Calculated properties

PtPd2 (P-3m1) by DFT (LDA) -> DOS within ~0.2 eV of EF 1.941 states/eV per atom, mean carrier speed at the Fermi energy 3.117 10⁵ m/s
NiAs-type chromium(II) selenide (P6_3/mmc) by DFT (PBEsol) (remark: not the ground state) -> DOS within ~0.2 eV of EF 0.582 states/eV per atom, spin polarization around the Fermi energy 37.79 %, maximum local spin moment 3.445 μ_B [expt.: ordered moment = 2.9 μB (powder, for Cr, in the basal plane, neutron diffraction)]